Computed values

[GGA-PBE] Cu [Fm-3m]: N(E) within ~0.2 eV of E_F = 0.306 states/eV per atom, ⟨v_F⟩ = 10.88 10⁵ m/s, G_Hill = 49.45 GPa, Young's modulus (Voigt–Reuss–Hill average) = 132.5 GPa, elastic stiffness coefficient c44 = 76.68 GPa, polycrystalline transverse sound velocity = 2.380 km s⁻¹; vs expt.: shear modulus = 44.1 GPa (fcc, polycrystal, annealed bar), Young's modulus = 130 GPa (fcc, 298 K), C44 = 75.6 GPa (single crystal, 300 K, ultrasonic pulse-echo), transverse speed of sound = 2320 m/s (A1 (fcc))